Simulation summary

Q: What does DFT-r2SCAN give for Zr8Ba3N12 in No. 164?
A: The calculated energy gap is 0.00 eV.

Q: What does HSE06+D3 give for CsAl2SbTe2 in P42/mmc?
A: The formation energy is -0.66 eV atom⁻¹.

Q: What does DFT-r2SCAN give for RuScB2 in No. 62 (spin-unpolarized)?
A: The density is 6.22 g/cm³, the atomisation energy per atom is 6.42 eV atom⁻¹ and the N(EF) is 0.501 per eV per atom.

Task: estimate the DFT-r2SCAN result for Pt11Ge6 in No. 38.
Answer: net magnetization 0.00 μ_B/atom

Experimentally, Ta2SrO6 (phase not stated) has a band gap of 4.4 eV (powder).
Task: estimate the DFT-HSE06 result for Ta2SrO6 in No. 155.
Answer: calculated energy gap 3.63 eV

Q: What does DFT-HSE06 give for Li6O2Te in No. 225?
A: The V/N is 14.0 Å^3/atom.

Q: What does r2SCAN+rVV10 give for the (13-41) surface of PtOsP8F24 in R3m (remark: perhaps lowered by a distortion)?
A: The specific surface energy is 0.10 J/m^2.

Q: What does DFT-r2SCAN give for IrPt3Sb4 in P-3m1?
A: The formation energy is -0.38 eV atom⁻¹.

Task: estimate the DFT-r2SCAN result for NiLa2GeO6 in No. 148.
Answer: bulk modulus 178 GPa

Task: estimate the DFT-r2SCAN result for the (100) surface of Nb6O in P42/mnm.
Answer: electron work function 4.41 eV

Task: estimate the DFT-r2SCAN result for PtNiW in No. 40.
Answer: density 17.63 g/cm³, formation energy with respect to competing phases 4 meV per atom, atomisation energy per atom 6.31 eV atom⁻¹ and N(EF) 0.43 per eV per atom

Task: estimate the the study of doping limits (r2SCAN+rVV10, against HSE06's band edges) result for MoNb2SiTe6 in No. 62.
Answer: p-type Fermi level limit above Ev 0.03 eV and n-type dopability limit below the conduction-band minimum (CBM) 0.44 eV

Q: What does DFT-HSE06 give for a neutral O vacancy in Li2Mg3ZrO6 in C2/m (O-rich)?
A: The formation enthalpy is 6.94 eV.

Task: estimate the DFT-r2SCAN result for Ba2Sr3O9 in No. 12.
Answer: bulk modulus 81 GPa

Q: What does DFT-r2SCAN give for the (01-12) surface of CuAl31As31I in R3m?
A: The specific surface energy is 0.81 J/m^2.

Task: estimate the DD-r2SCANH with spin-orbit coupling result for ZnLiSiPN4 in No. 82.
Answer: energy by which the lowest direct gap exceeds the band gap with the DD-r2SCANH functional 0.60 eV

Task: estimate the DFT-r2SCAN result for the (21-2) surface of Li4MgO3 in P2/c (remark: on (21−2), nearest to Li and O).
Answer: Ea(H2(g) dissociative adsorption, r2SCAN) 0.19 eV, r2SCAN E_act for H2_ads dissociation 0.25 eV and r2SCAN TS energy for H2 dissociation relative to the gas-phase molecule and clean surface 0.19 eV

Q: What does DFT-HSE06 give for Ga4Al2O9 in C2/m?
A: The formation energy is -2.34 eV atom⁻¹.

Task: estimate the DFT-r2SCAN result for the PbSc2C MAX phase (10-12) surface.
Answer: specific surface energy 1.32 J/m^2

Q: What does DFT-r2SCAN give for the CdRu3 (0001) surface in No. 164?
A: The electron work function is 4.43 eV.

Task: estimate the DFT-HSE06 result for HfSn3F12 in P-1.
Answer: calculated min. direct gap 5.37 eV and calculated energy gap including spin-orbit interaction 5.23 eV

Task: estimate the DFT-HSE06 result for Lu2Ba3O5Cl2 in No. 139.
Answer: calculated min. direct gap 5.14 eV and calculated energy gap including spin-orbit interaction 5.06 eV

Experiment gives SnZnAs2 (I-42d) a volume of 25.04 Å³/atom (diffraction).
Q: What does r2SCAN+rVV10 give for SnZnAs2 in No. 115?
A: The V/N is 24.9 Å^3/atom.

Experimentally, Li2TeO4 (tetragonal, distorted inverse spinel, P4122) has a density of 4.48 g/cm³ (measured density).
Q: What does DFT-r2SCAN give for Li2TeO4 in No. 167?
A: The density is 4.45 g/cm³, the formation energy with respect to competing phases is 138 meV per atom and the atomisation energy per atom is 3.94 eV atom⁻¹.